Simulation summary

baddeleyite-type TiO2 (P21/c), -1.6% biaxial strain in the (001) plane by PET-OMat-S (machine-learned potential) → mean atomic volume 10 Å3/atom; vs measured: unstrained TiO2 (P21/c): volume = 8.68 Å³/atom (diffraction)
L10 MgIn, -1% biaxial strain in the (110) plane by PBE → mean atomic volume 23 Å3/atom; vs measured: unstrained MgIn (P4/mmm): volume = 23.03 Å³/atom (diffraction)